First-principles data

crystal	symmetry	system	method	remark	incompressibility [GPa]	measured
ordered Cd₀.₅Zn₀.₅S₀.₅Se₀.₅	P3m1, no. 156	-	DFT (PBEsol)	-	60	-
NbAgCuAl	P4mm, no. 99	-	SevenNet-0 (machine-learned potential)	doubtful: it relaxed to a cell whose proportions differ from the given one's by over 8%	150	-
Ta2Mo3	R-3m	-	DFT (PBEsol)	-	253	-
InB₃P₄	P-43m, no. 215	-	DFT (PBEsol)	-	125	-
Nb₃W	Fm-3m, no. 225	-	DFT (PBEsol)	-	215	-
BaMg₂BiAs	C2/m, no. 12	-	PET-OMAD-S (machine-learned potential)	-	39	-
antifluorite Mg2Ge	Fm-3m	at 3 GPa	PET-OMAD-S (machine-learned potential)	-	58	Mg2Ge (Fm-3m) at ambient pressure: bulk modulus = 54.6 GPa (single crystal, from measured single-crystal elastic constants)
ordered Cs₀.₂₅Li₀.₇₅F	Pm-3m, no. 221	-	DFT (PBEsol)	-	38	-